Task: estimate the RPBE result for Ni<sub>3</sub>Co<sub>4</sub>Mn [P-4m2, no. 115].
Answer: magnetic moment per atom 1.39 μB/atom

Task: estimate the r2SCAN+rVV10 result for Mo<sub>3</sub>TaS<sub>5</sub>Se<sub>3</sub> [P3m1, no. 156] (+3% biaxial strain parallel to (0001)).
Answer: magnetic moment per atom 0.06 μB/atom

Task: estimate the DFT-PBE result for CoRhMn<sub>2</sub> [Fm-3m, no. 225].
Answer: magnetic moment per atom 2.01 μB/atom

Q: What does DFT-PBEsol give for Co4NiPtCu2 [P2/m]?
A: The magnetic moment per atom is 0.94 μB/atom.

Q: What does PBE+U give for AgNi<sub>2</sub>V<sub>2</sub>O<sub>8</sub> [P2<sub>1</sub>/c, no. 14]?
A: The magnetic moment per atom is 0.39 μB/atom.

Task: estimate the DFT-PBE result for FeAs (iron arsenide) [Pnma, no. 62] (using the FeP cell parameters).
Answer: magnetic moment per atom 0.00 μB/atom

Task: estimate the DFT-PBE result for L10 FeNi [P4/mmm] (-2% uniaxial strain along [110]).
Answer: magnetic moment per atom 1.56 μB/atom
When unstrained FeNi (alloy, Fm-3m) is measured, the saturation moment per atom is 1.64 μB (magnetic induction).

Task: estimate the DFT-PBEsol result for alpha-iron.
Answer: magnetic moment per atom 2.13 μB/atom
Experiment gives Fe (Im-3m) a saturation moment per atom of 2.18 μB (derived from measured magnetisation and density).